{"formula": "ZnPSe2S", "sg": "P-1", "xc": "r2SCAN+rVV10", "mixing enthalpy with respect to R-3 ZnPS3 and R-3 ZnPSe3 [meV per atom]": 3.597}
{"formula": "hexagonal Cu1 Ge2 Ir1 Mg4", "sg": "P-6m2, no. 187", "xc": "r2SCAN+SOC", "N(E) within ~0.2 eV of EF [states/eV per atom]": 0.218}
{"formula": "tetragonal Al1 C1 Y2 Zn1", "sg": "P4/mmm, no. 123", "xc": "PET-OMat-S (machine-learned potential)", "C44 [GPa]": 58.71, "Hill-averaged Poisson ratio": 0.211, "speed of sound (longitudinal, polycrystalline) [km/s]": 5.941, "transverse acoustic velocity vT in polycrystalline form [km/s]": 3.596, "Debye temperature from elastic wave velocities [K]": 439.9}
{"formula": "TiNbV4", "sg": "F-43m", "xc": "WC", "calculated E_gap [eV]": 0.00}
{"formula": "orthorhombic Ba1 Bi1 In3", "sg": "Fmm2, no. 42", "xc": "DFT-PBEsol", "a-axis lattice constant [Å]": 6.924, "b-axis length [Å]": 6.935, "c lattice constant [Å]": 13.29, "density [g cm⁻³]": 7.187, "avg. NN distance rNN [Å]": 3.109, "mean interatomic distance between bismuth and its 5 nearest neighbouring atoms [Å]": 3.143}
{"formula": "trigonal As2 Bi4 Se3", "sg": "P-3m1, no. 164", "case": "-3% uniaxial strain along [1-100]", "xc": "optB86b-vdW", "calculated Eg^dir [eV]": 0.428}
{"formula": "tetragonal O1 Rb4 Se1", "sg": "P4/mmm, no. 123", "xc": "DFT (LDA)", "electron effective mass m* [m_0]": 0.32}
{"formula": "tetragonal Al2 Au1 Nb1", "sg": "P4/mmm, no. 123", "case": "+2% biaxial strain in the (100) plane", "xc": "PET-OMat-S (machine-learned potential)", "wavenumber of the lowest-lying optical phonon at the Brillouin zone centre (negative if imaginary) [cm-1]": 91.13}
{"formula": "orthorhombic Ag2 Cd1 Ge1 S2 Te2", "sg": "Fmm2, no. 42", "xc": "DFT (LDA)", "atomic volume [Å³/atom]": 25.5}
{"formula": "triclinic Be1 P1 Sb3 Si2 Zn1", "sg": "P1, no. 1", "xc": "DFT-PBEsol", "calculated Eg^dir [eV]": 0.665}
{"formula": "hexagonal Ge2 W1", "sg": "P6222, no. 180", "case": "on the lattice of CrGe2", "xc": "DFT-PBEsol", "remark": "without LO-TO splitting", "highest-frequency Γ mode without LO–TO splitting [cm-1]": 297}
{"formula": "monoclinic Ca5 S3 Se1 Te1", "sg": "Cm, no. 8", "case": "on the lattice of Sr5SeS3Te", "xc": "DFT-PBEsol", "wavenumber of the lowest-lying optical phonon at the Brillouin zone centre (negative if imaginary) [cm-1]": 55.05, "orientationally averaged electronic relative permittivity εr,∞": 5.350, "directionally averaged long-wavelength refractive index": 2.313}
{"formula": "orthorhombic Li2 Mg1 Rb2 Se4 Zn1", "sg": "C222, no. 21", "xc": "MACE-MPA-0 (machine-learned potential)", "Debye temperature from elastic wave velocities [K]": 213.9}
{"formula": "rhombohedral Mo3 Nb1 Ta2", "sg": "R-3m, no. 166", "xc": "DFT-PBEsol", "basal-plane ρλ [10⁻¹⁶ Ω m²]": 11.99, "ρλ product along [001] [10⁻¹⁶ Ω m²]": 13.33, "Hill-averaged Poisson ratio": 0.362, "speed of sound (longitudinal, polycrystalline) [km/s]": 5.229, "transverse acoustic velocity vT in polycrystalline form [km/s]": 2.434, "Debye temperature from elastic wave velocities [K]": 317.2}
{"formula": "rhombohedral BaTiO3", "sg": "R3m, no. 160", "case": "+1% biaxial strain in the (10-10) plane", "xc": "DFT-PBEsol", "strain-induced change in total energy [meV per atom]": 1.498, "average in-plane normal stress (+ tensile, − compressive) [GPa]": 2.120}
{"formula": "KCa2InBr6", "sg": "R3", "xc": "DFT-PBEsol", "atomic volume [Å³/atom]": 33.8}
{"formula": "rock-salt SrO", "sg": "Fm-3m", "case": "-1.6% uniaxial strain along [111]", "xc": "DFT-PBEsol", "wavenumber of the lowest-lying optical phonon at the Brillouin zone centre (negative if imaginary) [cm-1]": 209.0, "orientationally averaged electronic relative permittivity εr,∞": 3.891, "directionally averaged long-wavelength refractive index": 1.973, "birefringence (ne − no)": -0.008, "experimental value": "unstrained SrO (Fm-3m): electronic permittivity 3.5, refractive index 1.87 (at 589.3 nm, 293 K)"}
{"formula": "PtPdAl2", "sg": "Fm-3m", "xc": "DFT (LDA)", "N(E) within ~0.2 eV of EF [states/eV per atom]": 0.314, "mean Fermi velocity ⟨vF⟩ [10⁵ m/s]": 10.08}
{"formula": "Ba-I", "case": "-1.5% biaxial strain in the (001) plane", "xc": "DFT (LDA)", "atomic volume [Å³/atom]": 53.5, "experimental value": "unstrained Ba (Im-3m): volume 63.44 Å³/atom (300 K, diffraction)"}
{"formula": "SrCa2Au3", "sg": "P4/mmm", "case": "on the lattice of SrCa2Zn3", "xc": "DFT-PBEsol", "N(E) within ~0.2 eV of EF [states/eV per atom]": 0.686, "intraband plasma frequency ωp (isotropic average) [eV]": 5.670, "in-plane Drude plasma frequency [eV]": 5.877, "Drude ħω_p (c-axis component) [eV]": 5.229, "directionally averaged resistivity–mean free path product [10⁻¹⁶ Ω m²]": 10.93, "basal-plane ρλ [10⁻¹⁶ Ω m²]": 10.32}
{"formula": "La3CuAl3Si2", "sg": "P-62m", "xc": "DFT-HSE06", "remark": "without LO-TO splitting", "highest-frequency Γ mode without LO–TO splitting [cm-1]": 291}
{"formula": "Pb3Mg2Se2Te3", "sg": "Imm2", "xc": "DFT-HSE06", "calculated E_gap [eV]": 1.31}
{"formula": "monoclinic Cs1 H2 O3 P1 S1", "sg": "Cm, no. 8", "xc": "MACE-MPA-0 (machine-learned potential)", "formation enthalpy [eV atom⁻¹]": -1.66}
{"formula": "tetragonal Ga2 Mn1", "sg": "P4/mmm, no. 123", "xc": "DFT-PBEsol", "magnetic moment per atom [Bohr magnetons per atom]": 0.41}